At the HSE06 level, Mg2HgZnSe4 (I-42m) shows a heat of formation of -1.00 eV atom⁻¹.
According to r²SCAN, TiNi6Ge (No. 123) has a heat of formation of -0.35 eV atom⁻¹.
According to r²SCAN+rVV10, CdPdTeO6 (No. 163) has a heat of formation of -1.05 eV atom⁻¹.
According to r²SCAN, MgPt2Ge (No. 194) has a heat of formation of -0.65 eV atom⁻¹.
According to r²SCAN, VMo4Ge3 (No. 140) has a heat of formation of -0.20 eV atom⁻¹.
At the r²SCAN level, Zr2Ta2C3 (No. 166) shows a heat of formation of -0.87 eV atom⁻¹.
At the r²SCAN level, Ca2MgAsN (P21/m) shows a heat of formation of -1.09 eV atom⁻¹.
According to r²SCAN+rVV10, Cs2SnSe3 (No. 12) has a heat of formation of -1.11 eV atom⁻¹.
At the r²SCAN level, Hf24GaGe15 (No. 44) shows a heat of formation of -0.74 eV atom⁻¹.
According to r²SCAN, willemite (Zn2SiO4) has a heat of formation of -2.26 eV atom⁻¹. In the lab, it shows a formation enthalpy of -1636.7 kJ/mol (298 K).
According to PBEsol, Hf5Sb3 (Pnma) has a heat of formation of -0.53 eV atom⁻¹.
According to r²SCAN, ZrMn2 (No. 166) has a heat of formation of -0.14 eV atom⁻¹. In experiments on ZrMn2 (P63/mmc), the formation enthalpy is -74.1 kJ/mol (powder, high-temperature direct synthesis calorimetry).